Calculated properties

## In₂Al₃As₅ (C2, monoclinic)
DFT (PBE) results
mean atomic volume: 25.7 Å³ per atom

## TiO2(B) (C2/m), +1.2% biaxial strain in the (010) plane
MACE-MPA-0 (machine-learned potential) results
mean atomic volume: 12.5 Å³ per atom
experiment: unstrained TiO2 (P42/mnm): volume 10.39 Å³/atom (diffraction)

## WMoRuB₂ (Cmmm, orthorhombic)
DFT (PBEsol) results
mean atomic volume: 10.9 Å³ per atom

## Li4NaF5 (R-3m)
DFT (PBE) results
mean atomic volume: 9.2 Å³ per atom

## GeSi₄C₅ (P3m1, trigonal)
PET-OMAD-S (machine-learned potential) results
mean atomic volume: 10.7 Å³ per atom

## Al₄SbAs₃ (P4̄3m, cubic), under uniaxial strain of -3% in the [001] direction
DFT (PBE) results
mean atomic volume: 24.9 Å³ per atom

## Ti₂Si₃C₅ (P3m1, trigonal), at 5 GPa
SevenNet-0 (machine-learned potential) results
mean atomic volume: 11.2 Å³ per atom

## Tl₂InCl₃ (Cmmm, orthorhombic)
DFT (PBEsol) results
mean atomic volume: 26.5 Å³ per atom